| formula | space group | case | functional | remark | result | experiment |
|---|---|---|---|---|---|---|
| RbSrAs | P4/nmm | - | rSCAN | - | ΔE_f -0.94 eV/atom | - |
| WGa | Cmcm | - | DFT-r2SCAN | - | ΔE_f 0.26 eV/atom | - |
| strontium nickel germanide SrNi2Ge | P63/mmc | - | DFT-r2SCAN | - | electronic DOS in a window of about ±0.2 eV centered on the Fermi energy 0.591 states/eV per atom | - |
| intermetallic MgYCo4 | F-43m | - | DFT-HSE06 | without LO-TO splitting | highest optical phonon frequency at Γ 275 cm⁻¹ | - |
| Fe3Al | Fm-3m | - | DFT (LDA) | doubtful: the run may have ended in a false, metastable or unconverged electronic or spin state | lowest optical phonon frequency at Γ (imaginary shown as negative) 240.0 cm⁻¹ | - |
| hafnium zirconium sulfide HfZr2S6 | C2/m | - | MACE-MPA-0+D3(BJ) (machine-learned potential) | - | volume 21.9 Å3/atom | - |
| AlGa4P3As2 | R3m | - | DFT-PBEsol | - | incompressibility 79 GPa | - |
| intermetallic AlNi | Cmmm | - | HISS | - | volume 13.5 Å3/atom | AlNi (Pm-3m): volume 11.96 Å³/atom (diffraction) |
| TiHf3CN3 | Pmmm | - | DFT-PBEsol | - | volume 11.1 Å3/atom | - |
| intermetallic TaNb3Mo4 | Pmmm | - | r2SCAN+SOC | - | ΔE_f -0.15 eV/atom | - |
| Ba3Cd2Sb4 | C2/m | - | DFT-r2SCAN | - | volume 35.5 Å3/atom | volume 34.31 Å³/atom (120 K, diffraction) |
| RuNi3Si2 | P4mm | - | DFT (LDA) | - | ΔE_f -0.54 eV/atom | - |
| intermetallic CaCu4Zn2 | I4/mmm | - | r2SCAN+SOC | - | ΔE_f -0.13 eV/atom | - |
| intermetallic FePtNi10 | C2/m | - | PBEsol+SOC | - | electronic DOS in a window of about ±0.4 eV centered on the Fermi energy 1.309 states/eV per atom; highest spin magnetic moment among all atomic sites 2.917 Bohr magnetons; maximum absolute site-resolved orbital moment m_orb 0.096 Bohr magnetons | - |
| tungsten gold selenide WAuSe4 | P2/m | on the lattice of CrAuSe4 | r2SCAN+rVV10 | - | electronic DOS in a window of about ±0.4 eV centered on the Fermi energy 0.422 states/eV per atom | - |
| molybdenum gallium antimonide Mo6GaSb | Pm-3 | - | DFT-HSE06 | - | calculated band gap E_g 0.00 eV | - |